Computed values

rhombohedral TaRh₃ (space group R3̄m); DFT-PBEsol; density of states within about 0.4 eV of the Fermi energy: 0.582 states/eV per atom
B2 ruthenium aluminide; DFT-PBEsol; volume per atom: 13.2 Å3/atom; vs lab value: volume 13.39 Å³/atom (diffraction)